Simulation summary

CuAu-ordered CuInS$_{2}$ (No. 115), at 2 GPa / PET-MAD-S 1.6 (machine-learned potential) / average volume per atom: 20.6 Å³ per atom [experiment: CuInS2 (I-42d) at ambient pressure: volume = 21.22 Å³/atom (diffraction)]
defect chalcopyrite HgGa$_{2}$Se$_{4}$, -1% biaxial strain in the (110) plane / DFT (PBEsol) / conduction-band effective mass: 0.10 m0
ordered W$_{0.5}$Mo$_{0.5}$SeTe (No. 187), +2.4% biaxial strain in the (0001) plane / rev-vdW-DF2 (remark: doubtful: the gap is so narrow that the bands may be inverted) / direction-averaged hole mass m$_{h}$ (harmonic mean): 0.899 m0
Co6Cu (R-3m) / r2SCAN+rVV10 / net spin moment: 1.54 μB/atom